DFT results

formula; space group; case; method; remark; result; observed
In₆AlBN₈; P4̄2m; -; GFN1-xTB (tight binding); -; bulk modulus B_0 93 GPa; -
Y3Pt2Ga9; Immm; -; PET-MAD-S 1.6 (machine-learned potential); -; mean atomic volume 18.2 Å³ per atom; -
ordered Hf₀.₅Ti₀.₅O₂; Pc; -; GGA-PBE; doubtful; hole effective mass m_h* harmonically averaged over directions 2.878 m₀; -
GaB₄P₅; Cm; (001) plane strained biaxially by +2.4%; LAK; -; calculated electronic band gap 0.99 eV; -
CrTiCN; R3m; under biaxial strain of +2% in the (0001) plane, other dimensions fixed; GGA-PBEsol; not the ground state; "mean nearest-neighbour distance 2.072 angstrom; distance from nitrogen to the closest atom in its first coordination shell 2.105 angstrom; maximum distance from N to its first-shell neighbors 2.130 angstrom"; -
PtAu; P4/mmm; (110) plane strained biaxially by +1%; GGA-PBE; -; mean atomic volume 16.8 Å³ per atom; -
YScGaN₃; I4mm; -; GGA-PBEsol; -; mean atomic volume 12.0 Å³ per atom; -
NbMoAs₂; P6̄m2; -; GGA-PBEsol; -; mean atomic volume 16.3 Å³ per atom; -
HfZrGe₂O₈; I4̄; (100) plane strained biaxially by +2.25%; GGA-PBE; -; calculated electronic band gap 3.79 eV; -
ordered GaTe₀.₅Se₀.₅; -; 2D sheet, both in-plane lattice constants changed by +0.5%; GGA-PBE; -; lowest zone-center optical phonon frequency (negative if imaginary) 48.11 cm^-1; -
TiAs; Fm-3m; -; r²SCAN; -; "D(E) averaged from about 0.2 eV below to about 0.2 eV above E_F 0.764 states/eV per atom; mean magnitude of the group velocity on the Fermi surface 4.517 10⁵ m/s"; -
ScBiSb2Te6; -; sheet, +0.5% biaxial strain in its plane; HSE; -; calculated electronic band gap 1.23 eV; -
BaBi₂; P6/mmm; -; PET-MAD-S 1.6 (machine-learned potential); -; ΔH_f -0.72 eV atom⁻¹; -
ordered Hf₀.₅Zr₀.₅O₂; I4̄m2; -; GGA-PBE; -; mean atomic volume 14.4 Å³ per atom; -
Ti₃VSi₄; Pmmm; -; GGA-PBE; -; lowest zone-center optical phonon frequency (negative if imaginary) 81.79 cm^-1; -
omega-Ti; -; -; r²SCAN; -; "D(E) averaged from about 0.2 eV below to about 0.2 eV above E_F 0.812 states/eV per atom; mean magnitude of the group velocity on the Fermi surface 2.244 10⁵ m/s; Voigt–Reuss–Hill shear modulus 68.67 GPa; aggregate Young's modulus Y (VRH) 172.6 GPa; structural energy difference ΔE relative to the hcp phase -15.08 meV/atom; isotropic Poisson ratio (VRH) 0.257"; "shear modulus 60 GPa (polycrystal, resonant ultrasound), Young's modulus 152 GPa (polycrystal, resonant ultrasound); Ti (hcp, P63/mmc): Poisson's ratio 0.34"
SnHfO4; Cmmm; -; HSE06@PBE; -; calculated electronic band gap 4.18 eV; -
ZnTe; P63mc; -1% uniaxial strain along [0001]; rev-vdW-DF2; -; calculated minimum direct energy gap 1.301 eV; unstrained ZnTe (cubic, F-43m): band gap 2.26 eV (300 K)
La2Sb; I4/mmm; -2% biaxial strain in the (001) plane; PET-OMat-S (machine-learned potential); -; "E_strained − E_unstrained 7.052 meV/atom; half-trace of the in-plane stress tensor (compression negative) -1.744 GPa"; -
ordered AlSe₀.₂₅S₀.₇₅; P3̄m1; 0% unlike-species pairs, P3̄m1 ordering; PBE+D3(BJ); -; energy relative to the P3m1 ordering -0.180 meV/atom; -
NaH₆SeO₆F; R3; -; GGA-PBEsol; -; ΔH_f -1.17 eV atom⁻¹; -
monteponite (CdO); -; -; PBEsol+U; -; calculated electronic band gap 0.00 eV; optical gap 2.3 eV
Ge2N2O; Cmc21; -1% biaxial strain in the (010) plane; PET-OMat-S (machine-learned potential); -; "E_strained − E_unstrained 1.874 meV/atom; half-trace of the in-plane stress tensor (compression negative) -2.125 GPa"; -
Nb₃Zn; Pmm2; -; MACE-MPA-0 (machine-learned potential); -; mean atomic volume 17.4 Å³ per atom; -